DFT results

Compound & Symmetry & Case & measured & Functional & Remark & Result \\
\hline
trigonal ordered HgS$_{0.5}$Se$_{0.5}$ & #156 & - & - & DFT-PBE & doubtful & C$_{44}$ 11.68 GPa; polycrystalline Poisson's ratio ν (Hill average) 0.365; polycrystalline longitudinal sound velocity 2.949 km/s; S-wave velocity of the polycrystalline material 1.358 km/s; θ$_D$^el 148.1 K \\
trigonal titanium disulfide (TiS$_2$) & #164 & biaxially strained by +3% in the (0001) plane, cell otherwise fixed & - & PBE+D3(BJ) & without LO-TO splitting & highest phonon wavenumber at q = 0 (without LO–TO splitting) 353 cm⁻¹ \\
tetragonal ordered PbS$_{0.5}$Se$_{0.5}$ & #99 & - & - & WC & doubtful: it includes the strain energy of another functional's geometry & E$_f$ -0.5 eV per atom \\
WZ aluminum arsenide & - & - & AlAs (F-43m): volume 22.67 Å³/atom (diffraction) & DFT-PBEsol & - & volume per atom 23 Å^3/atom \\
orthorhombic ordered Zr$_{0.5}$Ti$_{0.5}$Si$_2$ & #22 & uniaxially strained by -0.8% along [010] & - & PET-OMat-S (machine-learned potential) & - & energy relative to the unstrained structure 0.747 meV atom⁻¹; σ (uniaxial, tension positive) -1.865 GPa \\
Y4BiAsO4 & C2/m & - & - & DFT-PBEsol & - & a-axis length 13.48 angstrom; lattice parameter b 3.810 angstrom; c-axis lattice parameter 7.542 angstrom; ρ$_{calc}$ 6.262 g/cm^3; mean nearest-neighbour distance 2.428 angstrom; angle β between the conventional lattice vectors a and c 105.6 ° \\
trigonal SnPb$_3$I$_8$ & #156 & - & - & rev-vdW-DF2 & doubtful & hole effective mass (harmonic mean over directions) 1.246 m_0 \\
orthorhombic ordered Ta$_{0.5}$Nb$_{0.5}$P & #44 & - & - & PET-OMat-S (machine-learned potential) & - & B$_0$ 197 GPa \\
GeSi3 & C2/m & - & - & DFT-r2SCAN & - & ρ$_{calc}$ 3.146 g/cm^3; mean nearest-neighbour distance 2.362 angstrom; a-axis length 12.87 angstrom; lattice parameter b 3.885 angstrom; c-axis lattice parameter 6.726 angstrom; angle β between the conventional lattice vectors a and c 100.0 ° \\
tetragonal Hf$_2$GeSiO$_8$ & #119 & +4.5% shear deformation between [110] and [001] & - & DFT-r2SCAN & - & electron band mass 0.60 m_0 \\
trigonal ordered Cd$_{0.25}$Zn$_{0.75}$S & #156 & - & Cd0.25Zn0.75S (alloy, P63mc): band gap 3.2 eV (film, optical absorption) & HSE06@PBE & - & theoretical band gap 2.7 eV \\
MoSnSe$_4$ & - & 2D form, uniaxially strained in-plane by +1.6%, normal to a shortest lattice vector & - & DFT-PBE & - & in-plane transverse strain -0.616 % \\
rhombohedral ordered Hf$_{0.75}$Ti$_{0.25}$V$_2$ & #160 & - & - & DFT-PBE & - & max. atomic spin moment m$_s$ 0.010 μB \\
cubic MoCaO$_3$ & - & - & - & DFT-r2SCAN & - & average DOS within approximately ±0.2 eV of the Fermi level 0.352 states/eV per atom; isotropic shear modulus μ (Hill approximation) 71.29 GPa; Hill-averaged Young's modulus 191.8 GPa; C$_{11}$ 389.4 GPa; C$_{12}$ 115.2 GPa; C$_{44}$ 44.54 GPa \\
3R-gallium selenide & - & - & band gap 2.01 eV (295 K, photoluminescence peak) & GW (G0W0 from PBE) & - & theoretical band gap 1.8 eV \\
Ba2ZrPbO6 & P4/mmm & on the lattice of Ba2TiPbO6 & - & DFT-HSE06 & - & theoretical band gap 2.1 eV \\
rhombohedral nickel(II) oxide (NiO) & #166 & (11$\bar{2}$0)-plane biaxial strain: +1% & unstrained NiO (Fm-3m): volume 9.11 Å³/atom (diffraction) & rigid-ion Morse (force field) & - & volume per atom 9 Å^3/atom \\
HfN & P63/mmc & -3% biaxial strain in the (0001) plane & - & DFT-PBEsol & doubtful & average Fermi velocity 5.252 10⁵ m/s \\
titanium dioxide (anatase) & - & uniaxially strained by -0.5% along [110] & unstrained TiO2 (I41/amd): a = 3.872, c = 9.616 Å (diffraction); unstrained TiO2 (anatase, I41/amd): density 3.9 g/cm³ & DFT-PBE & - & a-axis length 3.797 angstrom; c-axis lattice parameter 9.736 angstrom; ρ$_{calc}$ 3.780 g/cm^3; mean nearest-neighbour distance 1.946 angstrom; minimum first-shell distance around O 1.946 angstrom; largest O–ligand distance in the first coordination shell 2.007 angstrom \\
orthorhombic In$_3$AgNi$_2$ & #65 & - & - & DFT-PBEsol & - & E$_f$ -0.1 eV per atom \\
trigonal ordered Ga$_{0.5}$Al$_{0.5}$As & #156 & external pressure of 20 GPa & - & GFN1-xTB (tight binding) & - & volume per atom 19 Å^3/atom \\
MnFePtNi & Pmmm & - & - & DFT-PBE & - & a-axis length 3.659 angstrom; lattice parameter b 3.776 angstrom; c-axis lattice parameter 3.794 angstrom; ρ$_{calc}$ 11.55 g/cm^3; mean nearest-neighbour distance 2.629 angstrom; minimum first-shell distance around Fe 2.629 angstrom \\
tetragonal Fe$_2$Ba$_3$O$_6$ & #139 & - & - & MS2 & - & average DOS within approximately ±0.4 eV of the Fermi level 0.248 states/eV per atom; spin polarisation in the vicinity of the Fermi level -60.08 %; max. atomic spin moment m$_s$ 0.969 μB \\
monoclinic hexabromodisilane (SiBr$_3$) & #12 & +2.25% shear deformation between [100] and [010] & - & rev-vdW-DF2 & without LO-TO splitting & highest phonon wavenumber at q = 0 (without LO–TO splitting) 533 cm⁻¹ \\
FeB-type titanium monosilicide & #62 & uniaxially strained by +3% along [010] & TiSi (Pnma): a = 6.55, b = 3.64, c = 4.99 Å (published cell of synthetic TiSi, on the paper's own axes); unstrained TiSi (orthorhombic, Pnma): density 4.34 g/cm³ (printed as specific gravity) & DFT-PBE & - & a-axis length 6.449 angstrom; lattice parameter b 3.758 angstrom; c-axis lattice parameter 4.992 angstrom; ρ$_{calc}$ 4.171 g/cm^3; mean nearest-neighbour distance 2.506 angstrom; minimum first-shell distance around Ti 2.571 angstrom \\
Pb4S3Se & P2/c & - & - & DFT-PBEsol & - & theoretical band gap 0.4 eV \\
TaVN2 & P3m1 & - & - & DFT (LDA) & - & E$_f$ -1.3 eV per atom \\
rhombohedral NiRu$_3$Si$_4$ & #146 & - & - & LAK & - & average DOS within approximately ±0.2 eV of the Fermi level 0.605 states/eV per atom \\
hexagonal SnRhLa & #189 & - & - & DFT (LDA) & - & average DOS within approximately ±0.2 eV of the Fermi level 0.693 states/eV per atom \\
m-hafnia & - & - & shear modulus 109.2 GPa (powder, sonic resonance at room temperature), Young's modulus 240 GPa (monoclinic, 298 K), Debye temperature 484 K (polycrystal, from elastic constants, from sonic-resonance elastic moduli); HfO2 (phase not stated): Poisson's ratio 0.2 & PET-OMat-S (machine-learned potential) & - & isotropic shear modulus μ (Hill approximation) 98.29 GPa; Hill-averaged Young's modulus 254.8 GPa; polycrystalline Poisson's ratio ν (Hill average) 0.296; polycrystalline longitudinal sound velocity 5.833 km/s; S-wave velocity of the polycrystalline material 3.138 km/s; θ$_D$^el 459.8 K \\
Cd2SSe & - & sheet & - & DFT-PBEsol & - & mean nearest-neighbour distance 2.663 angstrom; geometric thickness (center to center of the outermost atoms) 3.128 angstrom; a-axis length 3.790 angstrom; ⟨d$_{NN}$⟩ (Cd site, 5-fold coordination) 2.711 angstrom \\
cubic PtVTi$_2$ & #225 & - & - & DFT-r2SCAN & - & B$_0$ 163 GPa \\